{"compound": "ordered Sc₀.₅In₀.₅Co₃N", "space_group": "P4/mmm", "system": "biaxially strained by -3% in the (001) plane", "method": "RPBE", "N(E) within ~0.2 eV of E_F [states/eV per atom]": 0.637, "spin polarization near E_F [%]": -23.12, "largest atomic spin magnetic moment [μB]": 0.849}
{"compound": "BaSrHfTiO6", "space_group": "Pmmm", "system": "-1% biaxial strain in the (100) plane", "method": "DFT (PBEsol)", "maximum distance from Ba to its first-shell neighbors [angstrom]": 2.867, "strain perpendicular to the (100) plane [%]": 0.552}
{"compound": "ZrNiC2", "space_group": "Pnma", "method": "DFT (PBE)", "largest atomic spin magnetic moment [μB]": 0.000}
{"compound": "PbSiCSn", "space_group": "R3m", "method": "MS2", "remark": "doubtful: it includes the strain energy of another functional's geometry", "enthalpy of formation [eV/atom]": 0.21}
{"compound": "BN", "space_group": "F-43m", "experiment": "volume = 5.91 Å³/atom (diffraction)", "method": "AM05", "volume [Å³/atom]": 5.9}
{"compound": "Pb2ZrHfO6", "space_group": "P4mm", "method": "HSE06@PBE", "calculated bandgap energy [eV]": 3.23}
{"compound": "Cs₂AuInI₆", "space_group": "P4/mmm", "method": "SCAN", "calculated bandgap energy [eV]": 0.00}
{"compound": "theta-tantalum mononitride", "experiment": "a = 2.936, c = 2.885 Å (B_h); TaN (hexagonal, P-62m): density = 14.1 g/cm³ (directly measured, not X-ray density)", "method": "DFT (PBEsol)", "volumetric mass density [g/cm³]": 15.25, "mean nearest-neighbour distance [angstrom]": 2.215, "unit cell dimension a [angstrom]": 2.923, "lattice parameter c [angstrom]": 2.870, "minimum Ta–neighbor distance d_min [angstrom]": 2.215}